Relaxed structures from a DFT study of interstitial Co in SrBi2Ta2O9 (Cmc21)

They can include metastable forms and reference structures, such as a clean host or a free molecule. Learned potentials proposed many of the starting structures, and made any amorphous part.

A periodic cell (Bi16CoO72Sr8Ta16, charge +5, net moment 4 μB), relaxed in DD-RSH-CAM with forces of up to 0.24 eV/Å left:
113
Lattice="0 0 -11.1166 0 11.1055 -5.5583 12.5713 -2.7764 0" pbc="T T T"
O 10.488 8.399 -15.495
O 1.685 8.364 -15.446
O 6.242 8.452 -15.076
O 8.662 4.565 -14.2
O 3.896 7.295 -14.157
O 12.542 3.983 -14.114
Ta 10.515 4.186 -14.035
Ta 2.062 6.978 -14
Sr 0.01 9.724 -14.04
Bi 5.09 9.465 -13.483
Bi 7.492 6.597 -13.43
O 1.733 2.774 -12.657
O 10.456 2.77 -12.692
O 10.843 5.532 -12.686
O 1.981 5.555 -12.701
O 1.683 8.33 -12.651
O 10.493 8.294 -12.736
O 6.297 5.077 -12.559
O 5.899 2.676 -12.547
O 6.157 8.043 -12.303
O 8.704 0.922 -11.375
O 8.672 6.494 -11.384
Ta 10.53 1.339 -11.25
O 12.558 1.628 -11.275
O 3.89 4.026 -11.306
Sr 0.004 6.935 -11.255
Ta 10.547 7.036 -11.293
O 12.514 7.133 -11.253
Sr 0.059 1.383 -11.225
Ta 2.038 4.187 -11.225
O 3.896 9.272 -11.21
Ta 2.04 9.702 -11.209
Co 5.703 4.259 -11.025
Bi 8.774 4.399 -10.698
Bi 7.58 -1.229 -10.622
Bi 4.947 7.416 -10.567
Bi 4.909 1.304 -10.463
O 10.368 2.854 -9.978
O 10.68 5.443 -10.025
O 2.036 0.024 -9.936
O 10.919 0.051 -9.859
O 1.741 2.802 -9.877
O 1.993 5.617 -9.905
O 1.627 8.361 -9.872
O 10.459 8.369 -9.926
O 6.068 2.95 -9.801
O 6.013 5.696 -9.84
O 6.286 0.055 -9.496
O 6.259 8.581 -9.513
O 8.682 -0.971 -8.573
O 3.923 1.558 -8.584
O 12.512 3.954 -8.56
O 8.693 4.539 -8.618
O 3.875 7.395 -8.604
Ta 10.518 -1.32 -8.466
O 0.018 1.163 -8.533
Ta 2.061 6.972 -8.458
Ta 2.031 1.378 -8.437
Sr 0.065 4.164 -8.441
Sr 0.021 9.767 -8.432
Ta 10.599 4.155 -8.317
Bi 7.637 1.128 -7.812
Bi 7.56 6.783 -7.761
Bi 5.053 9.595 -7.789
Bi 4.994 3.948 -7.739
O 10.491 2.704 -7.154
O 2.043 5.548 -7.15
O 10.497 8.302 -7.176
O 2.014 -0.053 -7.112
O 10.918 -0.042 -7.093
O 1.754 2.752 -7.104
O 10.89 5.541 -7.098
O 1.654 8.313 -7.101
O 6.403 -0.252 -6.751
O 6.235 2.525 -6.82
O 6.336 5.357 -6.828
O 6.259 8.186 -6.731
O 8.654 6.616 -5.891
O 8.695 0.971 -5.838
O 3.922 3.871 -5.767
O 0.003 4.387 -5.782
O 12.542 7.19 -5.766
O 3.915 9.379 -5.772
Sr 0.057 1.405 -5.666
Ta 2.061 4.179 -5.666
Ta 2.064 9.707 -5.683
Ta 10.544 1.346 -5.639
Sr 0.04 6.936 -5.615
Ta 10.528 6.978 -5.649
Bi 5.109 1.411 -5.193
Bi 7.627 -1.211 -5.091
Bi 7.598 4.336 -5.118
Bi 4.988 7.168 -5.093
O 2.022 0.034 -4.365
O 10.509 2.799 -4.379
O 2.039 5.59 -4.354
O 10.853 5.6 -4.353
O 10.916 0.016 -4.324
O 1.686 2.825 -4.322
O 6.192 2.957 -4.158
O 6.277 5.64 -4.062
O 6.44 0.188 -4.037
O 3.914 1.786 -3.119
O 12.565 -1.594 -2.971
O 8.705 -0.868 -2.972
Ta 10.568 -1.373 -2.877
Ta 2.095 1.421 -2.9
Bi 4.864 4.003 -2.9
Sr 0.04 4.209 -2.891
Bi 7.701 1.027 -2.343
O 2.071 -0.019 -1.598
O 10.937 -0.009 -1.541
O 6.395 -0.159 -1.205

A periodic cell (Bi16CoO72Sr8Ta16, charge +3, net moment 2 μB), relaxed in DD-RSH-CAM with forces of up to 0.18 eV/Å left:
113
Lattice="0 0 -11.1166 0 11.1055 -5.5583 12.5713 -2.7764 0" pbc="T T T"
O 10.462 8.408 -15.5
O 1.675 8.381 -15.442
O 6.278 8.388 -15.067
O 8.641 4.499 -14.189
O 3.893 7.305 -14.167
O 12.554 4.007 -14.098
Ta 10.495 4.212 -14.024
Ta 2.06 6.981 -14.006
Sr 0.011 9.753 -14.033
Bi 7.411 6.649 -13.477
Bi 5.064 9.507 -13.416
O 1.751 2.796 -12.653
O 10.506 2.794 -12.691
O 1.986 5.571 -12.692
O 10.803 5.564 -12.681
O 10.535 8.32 -12.74
O 1.705 8.35 -12.651
O 6.114 5.285 -12.505
O 5.962 2.691 -12.393
O 6.208 8.1 -12.316
O 8.675 1.028 -11.41
O 12.551 1.644 -11.263
O 3.92 4.021 -11.326
O 8.657 6.632 -11.319
Sr 0.013 6.972 -11.251
Ta 10.567 7.089 -11.294
O 3.931 9.504 -11.347
Sr 0.044 1.423 -11.228
Ta 10.509 1.42 -11.234
Ta 2.088 4.204 -11.225
O 12.507 7.102 -11.218
Ta 2.112 9.724 -11.227
Co 5.91 4.101 -11.097
Bi 5.074 7.111 -10.653
Bi 7.535 -1.28 -10.607
Bi 4.901 1.273 -10.557
Bi 8.626 4.623 -10.599
O 10.629 5.476 -10.012
O 2.043 0.036 -9.93
O 10.872 0.073 -9.869
O 1.746 2.825 -9.875
O 10.379 2.855 -9.93
O 6.306 5.466 -9.909
O 2.037 5.625 -9.897
O 1.742 8.376 -9.869
O 10.498 8.413 -9.927
O 6.037 2.868 -9.778
O 6.271 0.034 -9.518
O 6.272 8.432 -9.532
O 12.556 -1.574 -8.59
O 8.663 -0.988 -8.564
O 3.903 1.57 -8.55
O 12.523 4.005 -8.62
Ta 10.518 -1.291 -8.484
Sr 0.058 4.191 -8.453
O 8.713 4.587 -8.52
O 3.938 7.286 -8.467
Sr 0.03 9.783 -8.451
Ta 2.043 1.402 -8.449
Ta 2.123 6.987 -8.45
Ta 10.629 4.16 -8.322
Bi 7.636 1.118 -7.815
Bi 5.042 3.933 -7.83
Bi 5.044 9.481 -7.83
Bi 7.587 6.751 -7.731
O 10.501 8.301 -7.182
O 1.915 -0.016 -7.119
O 10.9 -0.024 -7.093
O 10.555 2.732 -7.137
O 1.708 2.769 -7.107
O 1.965 5.563 -7.142
O 10.933 5.555 -7.09
O 1.648 8.331 -7.104
O 6.25 2.549 -6.819
O 6.331 5.354 -6.822
O 6.375 -0.203 -6.739
O 6.282 8.182 -6.703
O 8.692 1.047 -5.862
O 8.671 6.607 -5.88
O 3.903 3.887 -5.843
O 3.899 9.374 -5.797
Sr 0.049 1.422 -5.655
O 12.559 1.6 -5.747
Ta 2.073 4.181 -5.677
Ta 10.538 6.987 -5.65
O 12.541 7.217 -5.745
Ta 2.064 9.716 -5.682
Ta 10.542 1.365 -5.626
Sr 0.043 6.926 -5.612
Bi 5.089 1.381 -5.197
Bi 7.545 4.273 -5.095
Bi 4.991 7.105 -5.069
Bi 7.574 -1.264 -5.006
O 1.991 0.054 -4.366
O 10.521 2.822 -4.372
O 2.038 5.609 -4.359
O 10.886 0.035 -4.301
O 1.698 2.839 -4.319
O 10.855 5.61 -4.339
O 6.184 2.896 -4.104
O 6.288 5.639 -4.062
O 6.342 0.118 -4.006
O 3.899 1.726 -3.104
O 8.665 -0.928 -2.967
O 0 1.213 -2.952
Ta 2.055 1.417 -2.9
Sr 0.028 4.221 -2.871
Ta 10.509 -1.331 -2.849
Bi 4.831 3.827 -2.691
Bi 7.519 1.176 -2.207
O 2.048 -0.012 -1.593
O 10.908 0.002 -1.523
O 6.305 -0.164 -1.157

A periodic cell (Bi16CoO72Sr8Ta16, charge +3, net moment 4 μB), relaxed in DD-RSH-CAM with forces of up to 0.13 eV/Å left:
113
Lattice="0 0 -11.1166 0 11.1055 -5.5583 12.5713 -2.7764 0" pbc="T T T"
O 10.466 8.378 -15.472
O 1.687 8.375 -15.442
O 6.289 8.377 -15.068
O 8.65 4.482 -14.212
O 3.899 7.291 -14.168
O 12.56 4.003 -14.095
Ta 10.502 4.213 -14.024
Ta 2.066 6.982 -14.004
Sr 0.008 9.751 -14.044
Bi 7.428 6.642 -13.49
Bi 5.074 9.493 -13.413
O 1.778 2.796 -12.66
O 10.521 2.799 -12.673
O 1.996 5.568 -12.695
O 10.809 5.579 -12.702
O 10.557 8.345 -12.709
O 1.715 8.35 -12.652
O 5.893 2.596 -12.494
O 6.221 5.215 -12.505
O 6.21 8.075 -12.326
O 8.65 1.065 -11.379
O 3.915 4.047 -11.276
O 0.007 4.412 -11.261
O 8.653 6.661 -11.317
Ta 10.577 7.074 -11.283
O 3.94 9.505 -11.336
Sr 0.034 1.425 -11.235
Ta 10.472 1.427 -11.231
Ta 2.051 4.212 -11.22
Sr 12.568 4.201 -11.249
O 12.514 7.075 -11.214
Ta 2.116 9.72 -11.229
Co 5.791 4.093 -11.103
Bi 7.537 -1.292 -10.624
Bi 5.09 7.15 -10.612
Bi 4.876 1.225 -10.511
Bi 8.495 4.695 -10.549
O 10.612 5.472 -10.012
O 2.051 0.039 -9.929
O 10.873 0.05 -9.892
O 1.748 2.817 -9.878
O 10.409 2.822 -9.894
O 6.38 5.541 -9.877
O 2.02 5.627 -9.889
O 1.755 8.372 -9.872
O 10.537 8.386 -9.905
O 6.057 2.833 -9.816
O 6.27 0.003 -9.502
O 6.284 8.465 -9.503
O 12.563 -1.579 -8.592
O 8.666 -0.988 -8.56
O 12.526 4.026 -8.613
Ta 10.515 -1.296 -8.486
O 3.904 1.567 -8.536
Sr 0.041 4.202 -8.468
O 8.7 4.614 -8.476
Ta 2.123 6.992 -8.451
O 3.945 7.281 -8.47
Sr 0.038 9.785 -8.453
Ta 2.029 1.405 -8.446
Ta 10.622 4.172 -8.344
Bi 7.631 1.113 -7.833
Bi 5.013 3.943 -7.775
Bi 5.04 9.505 -7.813
Bi 7.574 6.765 -7.736
O 1.914 -0.016 -7.116
O 10.909 -0.004 -7.112
O 1.706 2.772 -7.113
O 10.559 2.76 -7.119
O 1.966 5.566 -7.143
O 10.942 5.572 -7.104
O 1.661 8.335 -7.104
O 10.528 8.322 -7.147
O 6.254 2.555 -6.827
O 6.308 5.376 -6.807
O 6.359 -0.183 -6.74
O 6.279 8.2 -6.691
O 8.693 1.042 -5.863
O 3.9 3.887 -5.854
O 8.675 6.599 -5.868
O 12.57 1.604 -5.756
O 3.908 9.389 -5.781
Sr 0.041 1.411 -5.665
Ta 2.047 4.186 -5.679
Ta 10.537 6.979 -5.656
O 12.556 7.212 -5.731
Ta 2.064 9.718 -5.679
Ta 10.536 1.368 -5.635
Sr 0.039 6.936 -5.62
Bi 5.1 1.338 -5.249
Bi 7.562 4.294 -5.113
Bi 4.993 7.108 -5.073
Bi 7.613 -1.246 -4.971
O 1.985 0.048 -4.368
O 10.536 2.798 -4.355
O 2.044 5.602 -4.357
O 10.864 5.587 -4.351
O 10.886 0.018 -4.321
O 1.686 2.843 -4.326
O 6.195 2.884 -4.146
O 6.287 5.634 -4.068
O 6.351 0.136 -3.993
O 3.89 1.747 -3.171
O 8.674 -1.021 -3.009
Ta 10.515 -1.332 -2.851
O 0.015 1.222 -2.946
Ta 2.049 1.417 -2.906
Sr 0.016 4.224 -2.873
Bi 4.832 3.789 -2.787
Bi 7.435 1.264 -2.196
O 2.064 -0.01 -1.596
O 10.889 0.019 -1.534
O 6.311 -0.169 -1.145

A periodic cell (Bi16CoO72Sr8Ta16, charge +2, net moment 1 μB), relaxed in DD-RSH-CAM with forces of up to 0.14 eV/Å left:
113
Lattice="0 0 -11.1166 0 11.1055 -5.5583 12.5713 -2.7764 0" pbc="T T T"
O 10.477 8.359 -15.465
O 1.685 8.362 -15.447
O 6.274 8.374 -15.081
O 8.641 4.491 -14.2
O 3.893 7.254 -14.189
O 12.554 3.988 -14.091
Sr 0.008 9.741 -14.053
Ta 10.485 4.212 -14.033
Ta 2.059 6.97 -14.012
Bi 7.406 6.69 -13.524
Bi 5.075 9.543 -13.398
O 1.749 2.783 -12.658
O 10.495 2.808 -12.665
O 1.992 5.555 -12.695
O 10.817 5.578 -12.711
O 1.717 8.339 -12.656
O 10.563 8.346 -12.709
O 6.116 5.359 -12.541
O 6.005 2.66 -12.434
O 6.236 8.133 -12.32
O 8.649 1.056 -11.386
O 3.935 9.519 -11.356
O 12.539 1.628 -11.273
O 3.913 3.991 -11.308
O 8.661 6.654 -11.339
Sr 0.01 6.962 -11.26
Ta 10.578 7.072 -11.295
Sr 0.027 1.419 -11.244
Ta 10.489 1.427 -11.232
Ta 2.092 4.191 -11.228
O 12.517 7.066 -11.219
Ta 2.114 9.714 -11.232
Co 5.949 4.093 -11.057
Bi 5.138 7.091 -10.655
Bi 7.51 -1.272 -10.644
Bi 8.521 4.687 -10.563
Bi 4.883 1.32 -10.482
O 10.62 5.454 -10.028
O 2.057 0.024 -9.927
O 10.863 0.031 -9.897
O 1.738 2.806 -9.88
O 10.403 2.805 -9.881
O 2.018 5.605 -9.896
O 1.759 8.36 -9.877
O 10.538 8.363 -9.904
O 6.426 5.569 -9.834
O 6.054 2.812 -9.626
O 6.249 0.005 -9.515
O 6.278 8.466 -9.521
O 12.562 -1.59 -8.598
O 8.657 -1.01 -8.567
O 12.53 4.012 -8.624
Ta 10.495 -1.295 -8.493
O 3.885 1.556 -8.517
Sr 0.043 4.192 -8.473
O 8.717 4.606 -8.489
Ta 2.137 6.977 -8.458
O 3.947 7.253 -8.483
Sr 0.046 9.785 -8.457
Ta 2.007 1.394 -8.446
Ta 10.631 4.164 -8.342
Bi 5.062 3.936 -7.867
Bi 7.587 1.163 -7.833
Bi 7.575 6.776 -7.764
Bi 5.055 9.526 -7.844
O 1.898 -0.026 -7.117
O 10.899 -0.008 -7.12
O 1.691 2.763 -7.108
O 10.565 2.766 -7.107
O 1.964 5.55 -7.143
O 10.952 5.572 -7.113
O 1.663 8.318 -7.11
O 10.53 8.315 -7.142
O 6.341 -0.158 -6.758
O 6.272 2.603 -6.782
O 6.334 5.375 -6.841
O 6.282 8.21 -6.711
O 8.686 1.063 -5.876
O 8.678 6.609 -5.876
O 3.893 3.857 -5.822
O 3.904 9.366 -5.795
Sr 0.034 1.408 -5.66
O 12.552 1.589 -5.746
Ta 2.072 4.171 -5.683
Ta 10.532 6.973 -5.661
O 12.559 7.201 -5.728
Ta 2.067 9.715 -5.686
Ta 10.535 1.362 -5.635
Sr 0.045 6.918 -5.623
Bi 5.057 1.434 -5.15
Bi 7.527 4.279 -5.136
Bi 4.977 7.12 -5.089
Bi 7.581 -1.226 -4.984
O 1.978 0.037 -4.368
O 2.023 5.591 -4.36
O 10.863 5.57 -4.362
O 10.868 0.002 -4.327
O 1.683 2.822 -4.325
O 10.526 2.783 -4.343
O 6.2 2.917 -4.082
O 6.271 5.633 -4.087
O 6.326 0.142 -3.99
O 3.894 1.704 -3.132
O 8.668 -1.045 -3.014
O 0.001 1.21 -2.954
Ta 10.508 -1.343 -2.854
Ta 2.064 1.418 -2.907
Sr 0.018 4.214 -2.88
Bi 4.901 3.929 -2.645
Bi 7.455 1.283 -2.176
O 2.047 -0.022 -1.596
O 10.874 0.013 -1.545
O 6.312 -0.165 -1.171

A periodic cell (Bi16CoO72Sr8Ta16, charge +2, net moment 3 μB), relaxed in DD-RSH-CAM with forces of up to 0.17 eV/Å left:
113
Lattice="0 0 -11.1166 0 11.1055 -5.5583 12.5713 -2.7764 0" pbc="T T T"
O 10.477 8.361 -15.467
O 1.683 8.364 -15.449
O 6.274 8.361 -15.081
O 8.644 4.495 -14.205
O 3.892 7.25 -14.188
O 12.555 3.993 -14.098
Sr 0.008 9.742 -14.051
Ta 10.484 4.209 -14.03
Ta 2.057 6.972 -14.013
Bi 7.418 6.697 -13.551
Bi 5.073 9.538 -13.399
O 1.743 2.783 -12.659
O 10.498 2.804 -12.668
O 1.975 5.557 -12.698
O 10.817 5.579 -12.713
O 1.719 8.337 -12.656
O 10.572 8.346 -12.707
O 6.153 5.36 -12.555
O 6.005 2.636 -12.454
O 6.247 8.142 -12.324
O 8.646 1.052 -11.369
O 12.542 1.627 -11.269
O 3.894 4.014 -11.321
Sr 12.568 4.189 -11.259
O 8.662 6.679 -11.34
Ta 10.582 7.064 -11.292
O 3.935 9.506 -11.35
Sr 0.025 1.417 -11.245
Ta 10.479 1.426 -11.231
Ta 2.061 4.196 -11.229
O 12.523 7.062 -11.222
Ta 2.112 9.716 -11.233
Co 5.832 4.095 -11.001
Bi 5.15 7.135 -10.665
Bi 7.518 -1.296 -10.648
Bi 8.476 4.725 -10.565
Bi 4.895 1.282 -10.465
O 10.614 5.464 -10.022
O 2.056 0.026 -9.93
O 10.865 0.033 -9.897
O 1.739 2.809 -9.877
O 10.411 2.802 -9.88
O 2.016 5.61 -9.898
O 1.759 8.361 -9.879
O 10.551 8.364 -9.905
O 6.472 5.623 -9.824
O 6.079 2.761 -9.592
O 6.251 -0.031 -9.508
O 6.279 8.491 -9.519
O 12.563 -1.587 -8.599
O 8.658 -1.015 -8.568
O 12.53 4.019 -8.625
Ta 10.496 -1.299 -8.492
O 3.887 1.544 -8.512
Sr 0.039 4.199 -8.471
O 8.713 4.611 -8.486
Ta 2.136 6.98 -8.459
O 3.946 7.262 -8.485
Sr 0.044 9.781 -8.459
Ta 2.006 1.393 -8.447
Ta 10.626 4.166 -8.353
Bi 7.585 1.158 -7.841
Bi 5.046 3.913 -7.82
Bi 7.574 6.775 -7.762
Bi 5.053 9.527 -7.831
O 1.9 -0.026 -7.119
O 10.9 -0.006 -7.121
O 1.692 2.763 -7.11
O 10.562 2.768 -7.112
O 1.969 5.55 -7.146
O 10.945 5.573 -7.114
O 1.665 8.32 -7.11
O 10.529 8.316 -7.142
O 6.334 -0.154 -6.761
O 6.28 2.6 -6.764
O 6.333 5.366 -6.838
O 6.275 8.202 -6.707
O 8.684 1.065 -5.875
O 8.677 6.604 -5.866
O 3.894 3.856 -5.831
O 3.906 9.371 -5.787
Sr 0.033 1.404 -5.659
O 12.555 1.591 -5.75
Ta 2.062 4.173 -5.682
Ta 10.534 6.969 -5.661
O 12.56 7.202 -5.73
Ta 2.067 9.714 -5.687
Ta 10.53 1.365 -5.641
Sr 0.039 6.921 -5.633
Bi 5.061 1.418 -5.149
Bi 7.547 4.278 -5.149
Bi 4.97 7.117 -5.091
Bi 7.593 -1.212 -4.992
O 1.982 0.038 -4.369
O 2.024 5.591 -4.364
O 10.865 5.571 -4.361
O 10.866 0.005 -4.331
O 1.682 2.825 -4.325
O 10.528 2.786 -4.346
O 6.21 2.915 -4.092
O 6.281 5.632 -4.105
O 6.335 0.148 -3.982
O 3.892 1.707 -3.137
O 8.671 -1.061 -3.021
O 0.002 1.21 -2.953
Ta 10.513 -1.345 -2.857
Ta 2.062 1.418 -2.907
Sr 0.007 4.214 -2.882
Bi 4.93 3.934 -2.659
Bi 7.469 1.281 -2.178
O 2.054 -0.021 -1.596
O 10.872 0.013 -1.544
O 6.324 -0.175 -1.163

A periodic cell (Bi16CoO72Sr8Ta16, charge +1, net moment 2 μB), relaxed in DD-RSH-CAM with forces of up to 0.12 eV/Å left:
113
Lattice="0 0 -11.1166 0 11.1055 -5.5583 12.5713 -2.7764 0" pbc="T T T"
O 10.457 8.349 -15.481
O 1.687 8.365 -15.444
O 6.24 8.505 -15.129
O 3.894 7.335 -14.168
O 0.016 6.744 -14.118
Ta 10.504 4.193 -14.02
O 8.669 4.529 -14.018
Ta 2.063 6.967 -14.009
Sr 12.569 6.952 -14.048
Bi 4.918 3.947 -13.591
Bi 7.457 6.705 -13.404
Bi 5.051 9.551 -13.413
O 10.588 2.735 -12.716
O 1.729 2.758 -12.653
O 2.052 5.538 -12.701
O 10.93 5.538 -12.669
O 10.457 8.298 -12.707
O 1.689 8.32 -12.649
O 6.117 5.442 -12.396
O 6.125 2.77 -12.268
O 6.222 8.182 -12.324
O 8.702 1.078 -11.378
O 3.905 9.459 -11.351
O 3.912 3.892 -11.302
O 0.028 4.371 -11.319
O 8.705 6.425 -11.348
Sr 0.024 6.912 -11.252
O 12.538 7.212 -11.313
Sr 0.018 1.365 -11.237
Ta 10.558 1.359 -11.242
Ta 2.079 4.169 -11.22
Ta 10.591 6.972 -11.241
Ta 2.081 9.722 -11.233
Co 6.106 4.239 -10.919
Bi 8.531 4.293 -10.933
Bi 4.952 7.163 -10.66
Bi 7.552 -1.194 -10.614
Bi 4.958 1.456 -10.584
O 2.038 0.037 -9.939
O 10.903 -0.008 -9.903
O 10.617 2.749 -9.891
O 1.7 2.803 -9.87
O 2.049 5.607 -9.912
O 10.947 5.585 -9.901
O 1.671 8.366 -9.888
O 10.461 8.374 -9.927
O 6.074 2.926 -9.577
O 6.039 5.644 -9.594
O 6.232 8.467 -9.564
O 6.32 0.151 -9.54
O 8.757 4.52 -8.803
O 8.666 -0.975 -8.608
O 3.886 1.643 -8.561
O 12.543 -1.625 -8.542
Ta 10.499 -1.366 -8.461
Sr 0.01 4.171 -8.455
O 0.003 6.714 -8.516
O 3.881 7.391 -8.546
Ta 2.039 1.393 -8.449
Ta 10.606 4.175 -8.416
Ta 2.078 6.969 -8.444
Sr 0.011 9.761 -8.434
Bi 7.409 6.674 -8.012
Bi 5.005 3.92 -7.908
Bi 5.018 9.505 -7.862
Bi 7.573 1.203 -7.826
O 10.501 8.301 -7.157
O 1.997 -0.037 -7.149
O 10.882 -0.02 -7.114
O 1.687 2.753 -7.102
O 10.484 2.765 -7.131
O 2.08 5.527 -7.145
O 10.889 5.531 -7.105
O 1.649 8.306 -7.098
O 6.372 -0.177 -6.776
O 6.238 2.596 -6.771
O 6.346 5.297 -6.833
O 6.22 8.121 -6.826
O 8.651 6.545 -5.87
O 8.678 1.015 -5.831
O 12.553 1.625 -5.772
O 3.886 9.336 -5.816
Sr 0.012 1.412 -5.672
Ta 10.518 1.379 -5.66
O 3.88 3.756 -5.719
Ta 2.077 4.162 -5.668
Ta 10.453 6.943 -5.684
O 12.554 7.167 -5.746
Ta 2.044 9.71 -5.682
Sr 0.008 6.936 -5.641
Bi 7.536 -1.179 -5.063
Bi 5.018 1.562 -5.102
Bi 7.501 4.379 -5.129
Bi 4.994 7.182 -5.08
O 2.025 0.046 -4.374
O 10.5 2.806 -4.357
O 2.056 5.592 -4.363
O 10.891 0.025 -4.326
O 1.647 2.815 -4.315
O 10.845 5.567 -4.339
O 6.346 0.182 -3.999
O 6.192 2.961 -4.011
O 6.309 5.716 -4.025
O 3.89 1.761 -3.058
O 12.562 -1.604 -2.971
O 8.677 -0.916 -2.979
Ta 10.497 -1.36 -2.886
Ta 2.05 1.413 -2.902
Sr 0.014 4.204 -2.887
Bi 7.517 1.197 -2.253
O 2.047 -0.032 -1.601
O 10.919 -0.033 -1.538
O 6.312 -0.131 -1.181

A periodic cell (Bi16CoO72Sr8Ta16, net moment 1 μB), relaxed in DD-RSH-CAM:
113
Lattice="0 0 -11.1166 0 11.1055 -5.5583 12.5713 -2.7764 0" pbc="T T T"
O 10.537 8.381 -15.504
O 1.705 8.373 -15.447
O 6.239 8.425 -15.096
O 8.67 4.47 -14.15
O 0.024 6.749 -14.097
O 3.903 7.309 -14.133
Ta 10.49 4.191 -14.03
Ta 2.058 6.968 -13.999
Sr 0.016 9.757 -14.043
Bi 4.912 3.864 -13.495
Bi 7.486 6.827 -13.458
Bi 5.004 9.536 -13.398
O 1.709 2.771 -12.664
O 10.555 2.776 -12.693
O 2.064 5.532 -12.717
O 10.873 5.559 -12.664
O 1.702 8.322 -12.657
O 10.677 8.355 -12.748
O 6.118 2.481 -12.466
O 6.305 5.412 -12.448
O 6.237 8.211 -12.336
O 8.68 7.013 -11.466
O 3.91 3.797 -11.379
O 3.916 9.421 -11.379
O 8.667 1.082 -11.33
O 0.022 4.395 -11.311
Ta 10.588 7.017 -11.316
O 0.035 9.95 -11.316
Sr 0.007 1.417 -11.248
Ta 10.483 1.415 -11.245
Ta 2.081 4.172 -11.227
Sr 12.57 4.155 -11.231
Ta 2.084 9.723 -11.227
Bi 7.183 4.142 -10.891
Bi 7.512 -1.275 -10.632
Bi 5.031 7.094 -10.573
Bi 4.94 1.46 -10.513
O 10.892 0.047 -9.892
O 2.101 0.052 -9.939
O 1.723 2.826 -9.883
O 10.558 2.817 -9.898
O 2.094 5.61 -9.935
O 10.882 5.607 -9.871
Co 8.856 5.811 -9.922
O 1.715 8.375 -9.885
O 10.626 8.39 -9.933
O 6.319 5.678 -9.59
O 6.232 8.499 -9.555
O 6.289 0.05 -9.548
O 6.218 2.686 -9.358
O 8.674 -1.09 -8.582
O 0.036 1.201 -8.612
O 3.894 1.703 -8.56
O 3.926 7.312 -8.589
Ta 10.505 -1.328 -8.5
Sr 0.009 4.204 -8.467
O 0.056 6.738 -8.542
Sr 0.016 9.76 -8.461
Ta 2.022 1.411 -8.446
Ta 10.531 4.168 -8.423
Ta 2.072 6.963 -8.445
O 8.719 4.521 -8.322
Bi 7.468 1.238 -7.898
Bi 5.002 3.948 -7.814
Bi 5.004 9.514 -7.823
Bi 7.486 6.767 -7.712
O 2.025 -0.022 -7.158
O 2.094 5.528 -7.157
O 10.552 8.309 -7.167
O 10.9 0 -7.117
O 1.683 2.763 -7.107
O 10.613 2.756 -7.127
O 10.97 5.553 -7.088
O 1.712 8.321 -7.101
O 6.274 -0.119 -6.776
O 6.25 2.631 -6.706
O 6.285 5.37 -6.742
O 6.204 8.167 -6.712
O 8.689 1.096 -5.792
O 3.898 3.773 -5.83
O 0.044 4.399 -5.754
O 8.686 6.647 -5.843
O 3.917 9.411 -5.803
Sr 0.011 1.404 -5.676
Ta 10.5 1.381 -5.676
Ta 2.055 4.172 -5.666
Sr 0.016 6.929 -5.66
Ta 10.54 6.948 -5.692
Ta 2.078 9.726 -5.674
O 0.022 9.983 -5.738
Bi 7.502 -1.258 -5.105
Bi 5.019 1.526 -5.115
Bi 7.489 4.284 -5.075
Bi 4.974 7.074 -5.014
O 2.063 0.057 -4.375
O 10.564 2.818 -4.358
O 2.094 5.604 -4.374
O 10.912 0.04 -4.326
O 1.687 2.82 -4.325
O 10.881 5.597 -4.324
O 6.324 0.156 -4.009
O 6.206 2.912 -4.019
O 6.296 5.682 -4.043
O 8.68 -1.083 -3.077
O 3.891 1.801 -3.056
O 0.027 1.202 -2.954
Ta 10.511 -1.357 -2.909
Ta 2.05 1.418 -2.893
Sr 0.002 4.205 -2.882
Bi 7.494 1.147 -2.345
O 2.072 -0.024 -1.606
O 10.865 0.001 -1.551
O 6.372 -0.243 -1.232
